Fe5Pt4Ni4 [I4/m], at 2 GPa
functional: PBEsol
DOS near E_F (about ±0.4 eV): 1.084 states/eV per atom
spin polarization P close to the Fermi level: -40.36 %
maximum spin magnetic moment on a single atom: 2.741 μB

NbTaCo3Ir [R3m, rhombohedral]
functional: RPA@PBEsol
remark: doubtful: it includes the strain energy of another functional's geometry
enthalpy of formation: -0.23 eV atom⁻¹

CsCrTeO6 [P312], at 5 GPa
functional: PBEsol0
maximum spin magnetic moment on a single atom: 1.147 μB

C4H6N4O3S2 [P-1, triclinic], (100) in-plane biaxial strain of -1%
functional: rVV10
theoretical minimum direct energy gap: 3.239 eV

Nb5Te4 [I4/m, tetragonal], uniaxial strain ∥ [001]: +3%
functional: PBEsol
average volume per atom: 21.4 Å^3/atom
experiment: unstrained Nb5Te4 (I4/m): volume 21.63 Å³/atom (diffraction)

Sb2SSe2 [R3m, rhombohedral]
functional: GW (G₀W₀@r²SCAN)
theoretical minimum direct energy gap: 0.674 eV
experiment: Sb2SSe2 (alloy, Pnma): band gap 1.25 eV (nanostructure, optical absorption)

Be2ZnCd2SSe4 [Cm, monoclinic], P1 site ordering, fraction of unlike pairs = 50%
functional: HSE06
E_rel (reference: Cm ordering, 42% unlike pairs): 4.695 meV per atom

HgGa4As4Se [R3m, rhombohedral]
functional: PBEsol
average volume per atom: 23.7 Å^3/atom

MgZn3Se4 [P-43m, cubic]
functional: r²SCAN+SOC
enthalpy of formation: -0.99 eV atom⁻¹

Mg3Sn2Se2Te3 [C2/m, monoclinic]
functional: PBEsol
remark: without LO-TO splitting
ω_max(Γ): 255 cm⁻¹

Y4CoRh5Sn4 [Pm], on the lattice of Sc4CoRh5Sn4
functional: HSE06
theoretical band gap E_g: 0.00 eV

Ti3Cr2N4 [C2/m], at 4 GPa
functional: PBEsol
B_0: 288 GPa

C6H11NO5 [P1, triclinic], pressurized to 4 GPa
functional: HSE06+BSE
electron–hole binding energy of the lowest direct excitonic state: 2.740 eV
energy of the lowest optically active exciton: 4.901 eV
RI at 589 nm (incl. excitons): 1.716

TaMoRuCo4Rh [Amm2, orthorhombic], uniaxial strain ∥ [100]: +3%
functional: MS-PBEl
DOS near E_F (about ±0.2 eV): 0.704 states/eV per atom

C22H19NOSe [P1, triclinic], pressurized to 1 GPa
functional: r²SCAN+D3(BJ)
remark: doubtful: two programs disagree under rVV10
ΔV/V_0: -6.781 %

La2Y2In2O [I4/mmm, tetragonal]
functional: HISS
elastic constant C33: 111.0 GPa
elastic constant C44: 34.01 GPa
Poisson's ratio (Hill): 0.225
polycrystalline longitudinal elastic wave velocity v_l: 4.505 km/s
speed of sound (shear waves, polycrystal): 2.683 km/s
elastic Debye temperature θ_D: 293.0 K

Co2Pd2Cu3 [Imm2, orthorhombic], uniaxial strain ∥ [100]: -1%
functional: HSEsol
DOS near E_F (about ±0.2 eV): 0.293 states/eV per atom
spin polarization P close to the Fermi level: -29.68 %
maximum spin magnetic moment on a single atom: 2.390 μB

Mg3P2O8 [Cmce], +2% biaxial strain in the (001) plane, other dimensions held
functional: PBEsol
remark: doubtful
harmonic mean of the directional hole effective masses: 2.968 m0

Ba4N2S [Fd-3m, cubic]
functional: PBEsol
enthalpy of formation: -0.93 eV atom⁻¹

NbPtSSe3 [P3m1, trigonal]
functional: rVV10
average volume per atom: 22.3 Å^3/atom

Hf3NbC2Si2 [P3m1, trigonal]
functional: revTPSS
average volume per atom: 14.8 Å^3/atom

BaLuTe2F [P4/mmm, tetragonal]
functional: WC
modulus of rigidity (Hill average): 31.24 GPa
Hill Young's modulus E_H: 78.54 GPa
elastic constant C11: 118.2 GPa
elastic constant C12: 26.68 GPa
elastic constant C13: 13.88 GPa

MgCd2Hg2S5 [R3m, rhombohedral]
functional: PET-OMat-S+D3(BJ) (machine-learned potential)
modulus of rigidity (Hill average): 15.77 GPa
Hill Young's modulus E_H: 43.30 GPa
elastic constant C11: 83.84 GPa
elastic constant C12: 46.12 GPa
elastic constant C13: 40.76 GPa
elastic constant C33: 88.17 GPa

Al3N2As [I-4m2, tetragonal]
functional: r2SCAN
B_0: 143 GPa

TaVO5 [Pmc2_1, orthorhombic]
functional: HSE06
theoretical band gap E_g: 3.00 eV

Ca2CdO3 [P-3m1, trigonal]
functional: SevenNet-0+D3(BJ) (machine-learned potential)
B_0: 117 GPa

HfCrRuAl [F-43m, cubic]
functional: PBEsol
average volume per atom: 15.0 Å^3/atom

A15 Ta3Sn, (110) in-plane biaxial strain of -1%
functional: CHGNet 0.3.0 (machine-learned potential)
average volume per atom: 18.8 Å^3/atom
experiment: unstrained Ta3Sn (Pm-3n): volume 18.36 Å³/atom (diffraction)

copper aluminate [Fd-3m, cubic]
functional: r2SCAN
average volume per atom: 9.4 Å^3/atom
experiment: volume 9.33 Å³/atom (diffraction)

Lu4ScGa5 [P4/mmm, tetragonal]
functional: PET-OMat-S (machine-learned potential)
elastic constant C44: 53.91 GPa
Poisson's ratio (Hill): 0.350

sodium hexafluoroiridate(IV) [P-31m, trigonal], pressurized to 5 GPa
functional: HSE06
magnetization M: 0.11 μ_B/atom

gamma-zirconium monohydride [P4_2/mmc, tetragonal], +1.6% biaxial (001) strain at constant perpendicular cell length
functional: r2SCAN
remark: doubtful
DOS near E_F (about ±0.2 eV): 0.445 states/eV per atom
Fermi velocity averaged over the Fermi surface: 3.368 10⁵ m/s